Computed values

Within r2SCAN, Al3 Ga1 In3 P7 in R3m is found to have a cell volume per atom of 22.6 Å^3/atom.
Within PBEsol, Ba3 Hf1 O7 Sn1 in I4mm (remark: doubtful) is found to have a hole effective mass m$_{h}$* harmonically averaged over directions of 1.509 m₀.
Cl5 K3 Mn1 in I4/mcm was studied in PBEsol, where its Voigt–Reuss–Hill shear modulus equals 8.09 GPa, its isotropic Young's modulus in the Voigt–Reuss–Hill (VRH) scheme equals 20.61 GPa, its elastic stiffness c11 equals 22.13 GPa, its elastic stiffness c12 equals 8.78 GPa, its elastic stiffness c13 equals 12.91 GPa and its elastic stiffness c33 equals 25.10 GPa.
C5 Nb2 Ta2 V1 in R3m (+1.5% (0001) biaxial strain) was studied in PBEsol (remark: doubtful), where its E$_{strained}$ − E$_{unstrained}$ equals 8.243 meV/atom.
Li2Ba7Cd2P12O40 in P-1 was studied in RS-DDH, where its computed E$_{g}$ (direct) equals 7.524 eV.
HfSiC2 in P3m1 was studied in revTPSS (remark: doubtful: it includes the strain energy of another functional's geometry), where its formation energy equals -0.14 eV per atom.
Ag2 Cl6 Sn1 in R$\bar{3}$ (-2% (0001) biaxial strain) was studied in r2SCAN+D3(BJ) (remark: doubtful), where its hole effective mass m$_{h}$* harmonically averaged over directions equals 1.990 m₀.
Au5 Cu1 In2 in Pmm2 ((010)-plane biaxial strain: +2%, cell clamped out of plane) was studied in r2SCAN (remark: doubtful: the k-mesh, or the interpolation on it, may be too coarse), where its average DOS within approximately ±0.2 eV of the Fermi level equals 0.310 states/eV per atom.
Within r2SCAN, Ga2 Mg1 Se4 in P$\bar{4}$2m is found to have a formation energy of -0.92 eV per atom.
Within HSE06, Hf9 Ni11 in I4/m (remark: doubtful: it includes the strain energy of another functional's geometry) is found to have a formation energy of -0.41 eV per atom.
Al1 Cu1 Ni1 Rh1 in Pmmm was studied in r2SCAN, where its cell volume per atom equals 12.2 Å^3/atom.
Fe7 Pt1 in Cmmm (+1% (010) biaxial strain) was studied in PBEsol (remark: doubtful), where its E$_{strained}$ − E$_{unstrained}$ equals 2.805 meV/atom.
Pb5S2SeTe2 in I4mm (+3% biaxial strain in the (110) plane, other dimensions held) was studied in PBEsol, where its E$_{strained}$ − E$_{unstrained}$ equals 14.90 meV/atom and its mean biaxial stress (tension positive) equals 2.485 GPa.
C$_{14}$H$_{14}$N$_{4}$O$_{6}$ in P$\bar{1}$ (at 2 gigapascals) was studied in MS0, where its computed E$_{g}$ (direct) equals 2.567 eV.
Within r2SCAN, Al3 As7 In2 Tl2 in R3m is found to have a ρ$_{calc}$ of 5.555 g/cm3, an average nearest-neighbor distance ⟨d$_{NN}$⟩ of 2.549 angstrom, a lattice parameter along the a axis of 4.210 angstrom, a unit cell dimension c of 72.67 angstrom and a mean As-site bond distance (CN = 4) of 2.586 angstrom.
Within PBEsol+DMFT, Al6 Ta3 V2 in Cmmm is found to have a maximum PM-phase persistent d-shell moment of 0.474 Bohr magnetons, a largest equal-time local magnetic moment of any d shell of 1.988 Bohr magnetons and a quasi-particle mass in units of the bare band mass of 1.271.
Within r2SCAN, Np in P4/nmm is found to have an average DOS within approximately ±0.2 eV of the Fermi level of 1.836 states/eV per atom.
As4 Ca1 La1 Mn4 in P4/mmm was studied in SevenNet-0 (machine-learned potential), where its incompressibility equals 50 GPa.
Within r2SCAN, As1 Br2 Pb4 Sb1 in I$\bar{4}$m2 ((001)-plane biaxial strain: +4.5%, cell clamped out of plane) is found to have an average nearest-neighbor distance ⟨d$_{NN}$⟩ of 3.027 angstrom, a shortest As–X distance (X in the first shell) of 2.827 angstrom and a distance from As to its farthest first-shell neighbor of 3.320 angstrom.
Within MACE-MPA-0 (machine-learned potential), Co1 Hf1 Ni1 Si2 in Cccm is found to have a cell volume per atom of 13.6 Å^3/atom.
Mn2FePtNi2 in P4mm was studied in r2SCAN, where its cell volume per atom equals 12.9 Å^3/atom.
Within PET-MAD-S 1.6 (machine-learned potential), CaLa3Pt2Si2 in P-1 is found to have a polycrystalline transverse sound velocity of 1.525 km/s and a θ$_{D}$^el of 174.2 K.
Within r2SCAN, Ba3 O9 Sr1 Ta2 in P6$_{3}$/m (at 9 gigapascals) is found to have a computed band gap E$_{g}$ of 4.52 eV.
As1 Bi1 Ir2 S2 in P2$_{1}$ was studied in r2SCAN, where its effective mass of electrons equals 0.64 m₀.
Measurements on CO2 (Pa-3) find a volume of 14.82 Å³/atom (150 K, diffraction). CO2 in P42/mnm was studied in HSE06+D3(BJ), where its cell volume per atom equals 14.8 Å^3/atom.
Within PBEsol, Al1 N7 Sc6 in I4/mmm (at 4.5 gigapascals) is found to have a cell volume per atom of 10.6 Å^3/atom.
Within AM05, Li3N in P6/mmm (-1% biaxial strain in the (0001) plane) is found to have a lowest zone-center optical phonon frequency (negative if imaginary) of -100.5 cm⁻¹.
Within GFN1-xTB (tight binding), ordered Hf$_{0.2}$Ti$_{0.8}$N in I4/mmm is found to have an incompressibility of 223 GPa.
Co1 Cu1 Sn1 in I4mm (at 8 gigapascals) was studied in LDA, where its net magnetic moment μ equals 0.19 μ_B/atom.
Within rVV10, Se2 Ta1 in Fmm2 (+1% (010) biaxial strain) is found to have an average DOS within approximately ±0.2 eV of the Fermi level of 0.873 states/eV per atom, an avg. Fermi velocity v$_{F}$ of 2.455 10⁵ m/s, an E$_{strained}$ − E$_{unstrained}$ of 2.736 meV/atom and a mean biaxial stress (tension positive) of 1.847 GPa.
Measurements on unstrained La2Si2O7 (P-1) find a volume of 13.17 Å³/atom (diffraction). H-type La$_{2}$Si$_{2}$O$_{7}$ (+0.75% axial strain in the [010] direction) was studied in r2SCAN, where its cell volume per atom equals 13.3 Å^3/atom.
Within r2SCAN, SrAg4 in I4/mmm (+0.8% biaxial strain in the (100) plane) is found to have a cell volume per atom of 23.3 Å^3/atom.